Calculated properties

We ran r2SCAN on cubic ZnSe ([110] axis strained uniaxially by +1%) and found that its volume is 23 Å³/atom. Experimentally, unstrained ZnSe (F-43m) has a volume of 22.55 Å³/atom (diffraction). We ran optPBE-vdW on Ba<sub>4</sub>CuZn (P4/mmm) and found that its volume is 42 Å³/atom. We ran AM05 on Sr<sub>2</sub>Ag<sub>3</sub> (Immm) and found that its volume is 27 Å³/atom. We ran r2SCAN on L12 TaRh<sub>3</sub> (Pm-3m) ([001] axis strained uniaxially by -2.4%) and found that its volume is 14 Å³/atom. Experiment gives unstrained TaRh3 (Pm-3m) a volume of 14.38 Å³/atom (diffraction). We ran PET-OMAD-S+D3(BJ) (machine-learned potential) on SO<sub>3</sub> (P2<sub>1</sub>/c) and found that its volume is 13 Å³/atom. In the lab, it shows a volume of 13.78 Å³/atom (diffraction). We ran r2SCAN on Ga<sub>2</sub>Al<sub>2</sub>N<sub>3</sub>P (P3m1) and found that its volume is 13 Å³/atom. We ran r2SCAN on CuAg (P-3m1) and found that its volume is 15 Å³/atom. We ran MACE-MPA-0+D3(BJ) (machine-learned potential) on solid hydrogen peroxide (HO) (P41212) and found that its volume is 9 Å³/atom. In experiments on it, the volume is 8.24 Å³/atom (diffraction).